DD-r²SCANH gives CdHgZn2Se4 (space group P-42m) a computed minimum direct band gap of 1.508 eV.

DD-RSH-CAM predicts that KBa2TaO5 (space group Immm) has a computed minimum direct band gap of 6.181 eV.

HSE06 hybrid DFT predicts that TlSe-type TlInTe2 has a computed minimum direct band gap of 0.895 eV.

Experimentally, Si3N4 (c (cubic), Fd-3m) at ambient pressure has a band gap of 4.8 eV. GFN1-xTB (tight binding) predicts that β-Si3N4 (space group P6_3/m) (at 6 GPa) has a computed minimum direct band gap of 5.390 eV.

rev-vdW-DF2 gives WMoS3Se (space group P3m1) (+3.6% uniaxial strain along [0001]) a computed minimum direct band gap of 1.086 eV.

SCAN0 predicts that MgAl2O4 spinel (space group Fd-3m) (-1.6% biaxial strain in the (111) plane) has a computed minimum direct band gap of 8.593 eV.

DFT-LDA gives BeZnS2 (space group P3m1) (-3% uniaxial strain along [1-100], other dimensions held) a computed minimum direct band gap of 2.938 eV.

HISS gives InGaSe2I2 (space group Cm) (-1.5% biaxial strain parallel to (010)) a computed minimum direct band gap of 2.368 eV.

vdW-DF2 predicts that SnZnSe2 (space group P6_3mc) has a computed minimum direct band gap of 0.808 eV.

HSE06@PBE gives CsAgCl2 (space group P4/nmm) a computed minimum direct band gap of 4.027 eV.

B3PW91 gives In4AlAs5 (space group I-4m2) (on the lattice of In4AlP5) a computed minimum direct band gap of 1.696 eV.

Experiment gives MoTe2 (P63/mmc) a smallest direct gap of 1.06 eV (spectroscopic ellipsometry). PBE0 gives 3R-MoTe2 a computed minimum direct band gap of 2.132 eV.

In experiments on SnS (Pnma), the smallest direct gap is 1.3 eV (alpha-SnS, orthorhombic Pnma, single crystal, 300 K, spectroscopic ellipsometry). mBJ gives alpha-SnS a computed minimum direct band gap of 1.597 eV.

In the lab, unstrained CdTe (F-43m) shows a band gap of 1.45 eV (bulk). r2SCAN meta-GGA gives CdTe (ε_[110] = -0.8%, uniaxial) a computed minimum direct band gap of 1.141 eV.

HSE06+D3 predicts that Sn3S2Se4 (space group P-3m1) (+3% biaxial strain parallel to (0001)) has a computed minimum direct band gap of 1.619 eV, an elastic strain energy of 19.11 meV/atom and a mean biaxial stress (tension positive) of 3.745 GPa.

r2SCAN meta-GGA predicts that AsOBr (space group P4/nmm) has a computed minimum direct band gap of 2.090 eV.

HSE06 hybrid DFT gives PbSH2 (space group Cm) a computed minimum direct band gap of 3.009 eV.

HSE06 hybrid DFT predicts that CdSnF6 (space group Fm-3m) has a computed minimum direct band gap of 5.948 eV.

r²SCANh predicts that MgZn6S7 (space group R3m) has a computed minimum direct band gap of 3.423 eV.

DFT (PBEsol) predicts that Fr2KBiH2F4 (space group I4/mmm) has a computed minimum direct band gap of 2.358 eV.

HSE06 hybrid DFT predicts that Ir2SbAsSe2 (space group P2_1) (ε_[001] = -2.25%, uniaxial) has a computed minimum direct band gap of 2.078 eV.

LDA (VWN) gives InO (space group I4/mmm) (+1% biaxial strain parallel to (001)) a computed minimum direct band gap of 0.256 eV.

HSE06 hybrid DFT gives Sn2HgO2Cl2 (space group C2/m) a computed minimum direct band gap of 2.886 eV.

HISS gives MnAlSi (space group I4mm) a computed minimum direct band gap of 3.098 eV, a shear modulus (VRH average) of 172.7 GPa, a Hill-averaged Young's modulus of 405.2 GPa, an elastic stiffness c11 of 381.8 GPa, an elastic stiffness c12 of 116.5 GPa and an elastic stiffness c13 of 132.0 GPa.